{"compound": "L12 PtCu3", "system": "-0.75% biaxial strain in the (111) plane", "method": "DFT (PBEsol)", "volume [Å3/atom]": 12.2}
{"compound": "GaAl2P2Sb", "space_group": "I-4m2", "method": "PET-OMat-S+D3(BJ) (machine-learned potential)", "volume [Å3/atom]": 22.9}
{"compound": "B1 PbTe", "expt.": "volume = 33.73 Å³/atom (diffraction)", "method": "PET-OMat-S (machine-learned potential)", "volume [Å3/atom]": 35.5}
{"compound": "CuZnP", "space_group": "F-43m", "method": "DFT (PBEsol)", "volume [Å3/atom]": 14.6}
{"compound": "zinc-blende AlP", "space_group": "F-43m, #216", "system": "at 3 GPa", "method": "optB86b-vdW", "volume [Å3/atom]": 20.0}
{"compound": "CsCl-type TiRu", "expt.": "volume = 14.47 Å³/atom (diffraction)", "method": "DFT (PBEsol)", "volume [Å3/atom]": 14.1}
{"compound": "RuPd3", "space_group": "Pm-3m, #221", "method": "DFT (PBE)", "volume [Å3/atom]": 14.9}
{"compound": "In", "space_group": "I4/mmm", "system": "at 2 GPa", "expt.": "In (I4/mmm) at ambient pressure: volume = 26.14 Å³/atom (diffraction)", "method": "r2SCAN+rVV10", "volume [Å3/atom]": 24.8}